First-principles data

Task: estimate the GFN1-xTB (tight binding) result for rocksalt gallium monoarsenide.
Answer: bulk modulus 68 GPa
Experimentally, GaAs (F-43m) has a bulk modulus of 75.4 GPa (single crystal, 298 K, from single-crystal elastic constants).

Q: What does MACE-MPA-0 (machine-learned potential) give for Hf₂N₅Nb₂Ti (Immm)?
A: The bulk modulus is 256 GPa.

Q: What does BLYP give for CaZrP2 (R-3m)?
A: The bulk modulus is 75 GPa.

Task: estimate the PBEsol result for Al₂AsGaSb₂ (P3m1).
Answer: bulk modulus 58 GPa

Task: estimate the PET-MAD-S 1.6 (machine-learned potential) result for BaTiO3 (Pm-3m) (on the lattice of PbTiO3).
Answer: bulk modulus 203 GPa
When unstrained BaTiO3 (cubic perovskite, Pm-3m) is measured, the bulk modulus is 200 GPa.

Task: estimate the SevenNet-0 (machine-learned potential) result for InN₄Zr₃ (Pm3̄m).
Answer: bulk modulus 245 GPa

Task: estimate the SevenNet-l3i5 (machine-learned potential) result for AuCu₉Ga₂ (P3m1).
Answer: bulk modulus 129 GPa

Q: What does MACE-MPA-0 (machine-learned potential) give for Li2TaOsO6 (R3)?
A: The bulk modulus is 122 GPa.

Task: estimate the r²SCAN result for L12 InPt₃.
Answer: bulk modulus 220 GPa

Task: estimate the PET-OMAD-S (machine-learned potential) result for ordered Sn₀.₁₂₅Si₀.₈₇₅C (Pm).
Answer: bulk modulus 201 GPa

Q: What does PBEsol give for HfGeO4 (Cmmm)?
A: The bulk modulus is 220 GPa.
Experimentally, HfGeO4 (I41/a) has a bulk modulus of 242 GPa (high-pressure angle-dispersive powder X-ray diffraction).

Q: What does LDA give for B1 hafnium(III) nitride?
A: The bulk modulus is 306 GPa.
In the lab, it shows a bulk modulus of 260 GPa.

Q: What does MACE-MPA-0 (machine-learned potential) give for Ba₂Si₅Sn₃Sr₂ (Cm)?
A: The bulk modulus is 45 GPa.

Task: estimate the PET-OMat-S (machine-learned potential) result for Ge₂SeTe₃Zn₂ (P4/mmm).
Answer: bulk modulus 46 GPa

Task: estimate the PBE result for ordered In₀.₅Al₀.₅Sb (R3m) (on the lattice of InGaSb2).
Answer: bulk modulus 42 GPa

Task: estimate the MACE-MPA-0 (machine-learned potential) result for Cr₆IrN₂Ru (P4/mmm).
Answer: bulk modulus 244 GPa

Q: What does PET-OMat-S+D3(BJ) (machine-learned potential) give for Cd₄SSe₂Te (Pm)?
A: The bulk modulus is 49 GPa.

Task: estimate the MACE-MPA-0 (machine-learned potential) result for Fe₃Ni₃Se₈ (C2/m).
Answer: bulk modulus 63 GPa

Q: What does PET-OMat-S+D3(BJ) (machine-learned potential) give for CdI₄Pb (P3m1)?
A: The bulk modulus is 15 GPa.

Q: What does MACE-MPA-0 (machine-learned potential) give for NbS₈ScSr₄ (C2/m)?
A: The bulk modulus is 55 GPa.

Task: estimate the rigid-ion Morse (force field) result for titanium(IV) oxide (TiO₂) (P3₁21).
Answer: bulk modulus 89 GPa
In experiments on TiO2 (tetragonal), the bulk modulus is 210.2 GPa (single crystal, 293 K, Reuss value from single-crystal elastic constants).

Q: What does PET-MAD-S 1.6 (machine-learned potential) give for CdMgO₆Sn₂ (R3)?
A: The bulk modulus is 152 GPa.

Q: What does MACE-MPA-0+D3(BJ) (machine-learned potential) give for Ce₃O₈Zr (P4/mmm)?
A: The bulk modulus is 200 GPa.

Task: estimate the PBEsol result for CdCuO₂ (P4̄m2).
Answer: bulk modulus 131 GPa